Within DFT (PBEsol), the (101) facet of tetragonal BaO$_{6}$Sc$_{2}$Sr$_{2}$ in #139 (slab thickness = 8.0 Å) is found to have a theoretical smallest direct gap of 2.929 eV. orthorhombic CrMg$_{2}$N$_{4}$Sr in #31 was studied in HISS, where its theoretical smallest direct gap equals 3.489 eV and its hole mass (harmonic mean over directions) equals 1.657 m_e. The (001) surface of monoclinic LaTaO4 in P21/c (3.8 Å film) was studied in DFT (PBEsol), where its theoretical smallest direct gap equals 4.271 eV. The (11$\bar{2}$0) facet of rhombohedral AsTe$_{2}$Tl in #160 (slab thickness = 8.3 Å) was studied in HSE03, where its theoretical smallest direct gap equals 1.307 eV. The (11-20) surface of ScTlGeBr6 in P312 (14.0 Å film) was studied in HISS+SOC, where its theoretical smallest direct gap equals 4.086 eV. tetragonal GaI$_{5}$Rb$_{4}$ in #79 was studied in HSE06 hybrid DFT, where its theoretical smallest direct gap equals 4.125 eV. The (110) facet of tetragonal AsCaCu in #109 (slab thickness = 7.2 Å) was studied in HSE06 hybrid DFT, where its theoretical smallest direct gap equals 0.955 eV. The (100) facet of monoclinic Ge$_{3}$Sn in #10 (H-terminated 6.8 Å slab) was studied in HSE06 hybrid DFT (remark: doubtful: a label or description may not fit the structure that was computed), where its theoretical smallest direct gap equals 0.713 eV. The (100) surface of Sr5S4Se in C2/m (12.3 Å film) was studied in r2SCAN meta-GGA, where its theoretical smallest direct gap equals 1.225 eV. The (11$\bar{2}$0) facet of rhombohedral F$_{3}$Ir in #167 (slab thickness = 7.4 Å) was studied in HSE06 hybrid DFT, where its theoretical smallest direct gap equals 2.010 eV. A sheet of CdCl2 in R-3m (2 layers) was studied in HSE06@PBE, where its theoretical smallest direct gap equals 5.094 eV. Measurements on bulk CdCl2 (R-3m) find a band gap of 6.4 eV (single crystal, near-normal-incidence reflectance). Within HSE06 hybrid DFT, the (001) surface of NaAg2Cl3 in I4/mmm (16.4 Å film) is found to have a theoretical smallest direct gap of 4.193 eV. The (100) facet of monoclinic La$_{3}$NOS$_{2}$ in #12 (slab thickness = 7.8 Å) was studied in N12, where its theoretical smallest direct gap equals 1.366 eV. The (11$\bar{2}$0) facet of rhombohedral Cd$_{4}$HgSe$_{5}$ in #160 (slab thickness = 4.3 Å) was studied in DFT-LDA, where its theoretical smallest direct gap equals 1.872 eV. The (010) surface of Bi3AsTe3 in P21/m (4.3 Å film) was studied in r2SCAN meta-GGA, where its theoretical smallest direct gap equals 0.621 eV. The (100) facet of orthorhombic BeSe$_{3}$Te$_{2}$Zn$_{4}$ in #44 (slab thickness = 4.0 Å) was studied in r2SCAN meta-GGA, where its theoretical smallest direct gap equals 2.544 eV.